## β-GeTe, under 4 GPa
LDA results
volume: 24 Å³/atom
measured: GeTe (Fm-3m) at ambient pressure: volume 27.27 Å³/atom (diffraction)

## Pt5SSe4Te5 (P3m1, trigonal), -0.5% (0001) biaxial strain
rev-vdW-DF2 results
volume: 22 Å³/atom